{"compound": "Rb3Sc2NpTe6", "space_group": "C2/m", "method": "r²SCAN+rVV10", "volume [Å³/atom]": 35.4}
{"compound": "Yb2CdO2(SO4)", "space_group": "P-1, No. 2", "method": "DFT (r2SCAN)", "volume [Å³/atom]": 14.6}
{"compound": "Sr2YPt4Sn3", "space_group": "P-4m2, No. 115", "method": "DFT (r2SCAN)", "volume [Å³/atom]": 23.9}
{"compound": "C9H4Cl3IO", "space_group": "P-1, No. 2", "method": "r²SCAN+rVV10", "volume [Å³/atom]": 14.7, "measured": "volume = 15.76 Å³/atom (296 K, diffraction)"}
{"compound": "Y4Pt3Ag", "space_group": "Pm, No. 6", "method": "DFT (r2SCAN)", "volume [Å³/atom]": 22.6}
{"compound": "Sr2PaScAs4", "space_group": "P2/m, No. 10", "method": "r²SCAN+rVV10", "volume [Å³/atom]": 26.4}
{"compound": "RbC10", "space_group": "Im-3, No. 204", "method": "DFT (r2SCAN)", "volume [Å³/atom]": 11.8, "measured": "volume = 11.64 Å³/atom (diffraction)"}
{"compound": "La2OTe2", "space_group": "Ibam", "method": "r²SCAN+rVV10", "volume [Å³/atom]": 28.1}
{"compound": "Sc3AgN", "space_group": "Pm-3m, No. 221", "method": "DFT (r2SCAN)", "volume [Å³/atom]": 17.3}
{"compound": "Rh3In", "space_group": "P6_3/mmc, No. 194", "method": "DFT (r2SCAN)", "volume [Å³/atom]": 15.1}
{"compound": "YV2Ge2", "space_group": "I4/mmm, No. 139", "method": "DFT (r2SCAN)", "volume [Å³/atom]": 17.6}
{"compound": "PtCuGa", "space_group": "P3m1, No. 156", "method": "DFT (r2SCAN)", "volume [Å³/atom]": 13.9}
{"compound": "LaZn11Ga", "space_group": "C2/m", "method": "DFT (r2SCAN)", "volume [Å³/atom]": 15.9}
{"compound": "BaAgAs", "space_group": "P63/mmc", "method": "r²SCAN+rVV10", "volume [Å³/atom]": 27.3, "measured": "volume = 27.32 Å³/atom (diffraction)"}
{"compound": "LaMgMnSnO6", "space_group": "Pc, No. 7", "method": "r²SCAN+U", "volume [Å³/atom]": 12.0}
{"compound": "RbOsF6", "space_group": "R-3, No. 148", "method": "DFT (r2SCAN)", "volume [Å³/atom]": 15.9}